Simulation summary

At the PBEsol level, SnFe2PbO6 in #146 (-1.6% uniaxial strain along [0001]) shows a calculated band gap of 0.35 eV. According to optB88-vdW, ordered In0.4Al0.6P0.4As0.6 in #160 has a calculated band gap of 0.64 eV. According to HSE06@PBE, Hg2MgS3 in #31 has a calculated band gap of 1.19 eV. According to PBEsol, In5NAs4 in #160 has a calculated band gap of 0.00 eV. At the rVV10 level, ZrPdS4 in P2/m (+2.4% biaxial strain in the (100) plane) shows a calculated band gap of 0.00 eV. According to r²SCAN, a 2D form of ZrLaBr2 has a calculated band gap of 0.00 eV. At the PBE0 level, Cd2AsCl in P3m1 (-3.6% biaxial strain in the (0001) plane) shows a calculated band gap of 0.00 eV. At the HSE06@PBE level, ordered LiTa0.5Nb0.5O3 in #38 (+3% biaxial strain in the (100) plane) shows a calculated band gap of 5.44 eV. According to HSE06, a 2D form of In6Se5S has a calculated band gap of 2.35 eV. According to r2SCAN+rVV10, TaVO5 in P2/m (at 20 GPa) has a calculated band gap of 0.79 eV. According to rVV10, CuO in Cmce has a calculated band gap of 0.00 eV. At the PBE0@PBE level, ordered Mg0.5Zn0.5SiO3 in #8 (+2% uniaxial strain along [010]) shows a calculated band gap of 6.30 eV. According to LAK, chalcopyrite silver gallium sulfide in #122 has a calculated band gap of 1.98 eV. When AgGaS2 (I-42d) is measured, the band gap is 2.73 eV. According to PBE+D3(BJ), AsVSe2Te2 in #10 (on the lattice of SbVSe2Te2) has a calculated band gap of 0.00 eV. According to HSE06@PBE, ordered Sn0.125Si0.875 in #115 has a calculated band gap of 0.81 eV. At the LDA level, CuAl2-type FeZr2 (+1.5% uniaxial strain along [100], other dimensions held) shows a calculated band gap of 0.00 eV. In the lab, unstrained FeZr2 (I4/mcm) shows a band gap of 0 eV (a metal, no gap). At the HSE06@PBE level, zirconium molybdate (ZrMo2O8) in #164 (+1.5% biaxial strain in the (0001) plane, other dimensions held) shows a calculated band gap of 4.90 eV. At the rev-vdW-DF2 level, SnCuO2 in #99 (on the lattice of CdSnO2) shows a calculated band gap of 0.00 eV. At the PBE0 level, inverse Heusler Mn2CoAl in F-43m (+2.4% biaxial strain in the (001) plane, other dimensions held) (remark: doubtful: the step to a band edge, which was taken from another method's bands, may not hold here) shows a calculated band gap of 0.38 eV. At the HSEsol level, GaAlZnSe4 in #82 shows a calculated band gap of 2.87 eV. According to PBE0, h-boron nitride (+0.5% uniaxial strain along [1-100]) has a calculated band gap of 5.50 eV. In experiments on unstrained BN (hexagonal, P63/mmc), the band gap is 6.4 eV (approximate). At the PBE level, Co5Pd3 in P-6m2 (+0.5% uniaxial strain along [0001]) shows a calculated band gap of 0.00 eV. According to HSE06@PBE, La2PbS4 in I-42d (+3% uniaxial strain along [110]) has a calculated band gap of 3.12 eV. According to PBEsol, PdPtNi2 in Cmmm has a calculated band gap of 0.00 eV.